Computed values

Within GGA-PBE, the (100) surface of C54 TiGe2 [Fddd] (7.5 Å film) (remark: doubtful: it includes the strain energy of another functional's geometry) is found to have a surface energy of 1.52 J m-2.

The (110) surface of cubic BAs [F-43m] (15.2 Å film) was studied in LAK, where its electron affinity (EA) equals 4.64 eV.

The Cu_Ni defect in C15 ScNi2 (x_Cu = 25%) was studied in LDA, where its mean density of states in a window of roughly ±0.4 eV centred on EF equals 0.641 states/eV per atom.

Within GGA-PBE, the Hf_Nb defect (site 1 of 2) in ordered Ta0.5Nb0.5N [Cm, #8] (substitution level 1/6) (remark: doubtful) is found to have a mean density of states in a window of roughly ±0.4 eV centred on EF of 0.198 states/eV per atom.

Within r²SCAN, KH2N (100) [P42/ncm, #138] (12.4 Å thick layer) is found to have an electron affinity (EA) of 1.09 eV.

The neutral Ti_i defect in TiSnSe4 [P-3m1, #164] (24-atom supercell) was studied in PBE+D3(BJ), where its mean density of states in a window of roughly ±0.4 eV centred on EF equals 0.431 states/eV per atom.

The C_N defect (next to 2 Hf and 4 Ti) in ordered Hf0.5Ti0.5N [P4/mmm, #123] (substitution level 1/16) was studied in GGA-PBEsol, where its ΔE_sub equals 1.67 eV.

Within PET-MAD-S 1.6 (machine-learned potential), YSc3Cu4 [Im-3m, #229] is found to have a cell volume per atom of 18.0 Å³/atom.

PTeAsSe2 [Cm, #8] was studied in PBE+D3(BJ), where its length of lattice vector a equals 13.28 Å, its unit-cell edge length b equals 3.759 Å, its c-axis lattice parameter equals 9.319 Å, its crystal density equals 5.616 g/cm³, its average nearest-neighbor distance equals 2.517 Å and its ∠(a, c) of the conventional cell equals 95.76 degrees.

Measurements on bulk CdSe (hexagonal, P63mc) find a band gap of 1.7 eV. NaCl-type cadmium selenide (110) (9.9 Å thick layer) was studied in LDA, where its calculated Eg equals 0.00 eV.

The (110) surface of Mg3ZnS4 [P4/mmm] (7.6 Å film) was studied in LDA, where its average nearest-neighbor distance equals 2.473 Å, its slab thickness between the outermost nuclei equals 5.309 Å and its shortest interatomic distance equals 2.362 Å.

YSc4N5 (100) [C2/m, #12] (9.3 Å thick layer) was studied in PET-OMat-S (machine-learned potential), where its surface energy equals 2.66 J m-2.

Within r2SCAN+rVV10, the (010) surface of Co3NiSi2 [P21/m] (3.7 Å film) (remark: doubtful: it includes the strain energy of another functional's geometry) is found to have a surface energy of 2.73 J m-2.

KLaHf2O6 (100) [Imm2, #44] (11.7 Å thick layer) was studied in HSEsol, where its ionisation energy equals 6.95 eV.

A (110)-oriented surface of PdSe2 (palladium diselenide) [Pa-3, #205] (6.6 Å thick layer) was studied in SevenNet-0 (machine-learned potential), where its surface energy equals 0.16 J m-2.

Within GGA-PBEsol, rhombohedral bismuth (10-11) (7.4 Å thick layer) is found to have an average nearest-neighbor distance of 3.082 Å, a slab thickness between the outermost nuclei of 5.418 Å and a shortest interatomic distance of 3.082 Å.

Experimentally, bulk AlN (wurtzite, P63mc) has a band gap of 6.2 eV (300 K, direct). Within LAK, a (10-10)-oriented surface of AlN (aluminum nitride) (5.4 Å thick layer) is found to have a calculated Eg of 2.98 eV.

The N_O defect (site 2 of 6) in Ga4SnSiO10 [Amm2, #38] (x_N = 5%) was studied in r²SCAN, where its net μ_spin per cell equals 1 μ_B and its largest local spin magnetic moment μ_spin equals 0.596 μ_B.

Within GGA-PBE, In2Ga2As3P [Pm, #6] is found to have a mean bond length at the P site for 4-fold coordination of 2.497 Å and a mean bond length at the As site for 4-fold coordination of 2.583 Å.

Within PET-OMat-S (machine-learned potential), Zr2Co2In (100) [P4/mbm, #127] (7.1 Å thick layer) is found to have a surface energy of 1.55 J m-2.

Within rev-vdW-DF2, an atomically thin sheet of ordered SnS0.5Se0.5 [Pmc21, #26] (1 monolayer) is found to have an energy of cleavage of 0.50 J m-2.

Within r²SCAN, the neutral Vac_Sn defect in Zn2Sn3O8 [P63mc, #186] (26-atom supercell) is found to have a mean radial shift ⟨Δr⟩ of the defect's first neighbours (negative if inward) of 0.111 Å and a maximum host-atom displacement Δr_max of 0.580 Å.

Within GGA-PBE, Mg2Zn3SeTe4 [Cm, #8] is found to have a length of lattice vector a of 7.607 Å, a unit-cell edge length b of 4.392 Å and a c-axis lattice parameter of 18.22 Å.

The Sn_Sb defect (site 1 of 3) in a sheet of BiSb3Se6 (substitution level 1/6) was studied in r²SCAN, where its E_vac − EF equals 5.36 eV.

In the lab, GeO2 (P3121) shows a formation enthalpy of -550 kJ/mol (298 K, thermochemical tables). quartz-type germanium dioxide was studied in SevenNet-0 (machine-learned potential), where its ΔHf equals -1.67 eV per atom.

ReWMoO9 [P3m1, #156] was studied in GGA-PBEsol (remark: doubtful: the cell and its end members may not have kept one structure), where its formation energy referenced to the P-3m1 phases of W2MoO9 and Re2MoO9 equals -3.577 meV/atom.

Within LDA, the neutral Vac_In defect in CuAu-ordered In0.5Al0.5As (biaxially strained by -2.4% in the (001) plane, cell of 32 atoms) (remark: doubtful) is found to have a net μ_spin per cell of 0.001 μ_B and a largest local spin magnetic moment μ_spin of 0.000 μ_B.

A slab model of the (11-20) surface of ordered Cd0.5Hg0.5Te (≈9-Å-thick layer, film plane {110} in the underlying cubic frame, outermost Te exchanged for Se) was studied in GGA-PBEsol, where its ionisation energy equals 5.33 eV.

Hf2TiSiO8 [P2, #3] was studied in PET-OMat-S (machine-learned potential) (remark: doubtful: the cell and its end members may not have kept one structure), where its formation energy referenced to the P2/c phases of HfTiO4 and HfSiO4 equals -1.471 meV/atom.

Sn3Ge3Se3TeS2 [Amm2, #38] was studied in r²SCAN (remark: doubtful: it includes the strain energy of another functional's geometry), where its ΔHf equals -0.21 eV per atom.

Within mBJ, GeSi2N4 [Pm, #6] is found to have a calculated largest energy gap near the Fermi level of 5.095 eV and a calculated energy gap between occupied and unoccupied states of 5.095 eV.

Zr5AsSb3 [P63/mcm, #193] was studied in LDA, where its cell volume per atom equals 20.2 Å³/atom.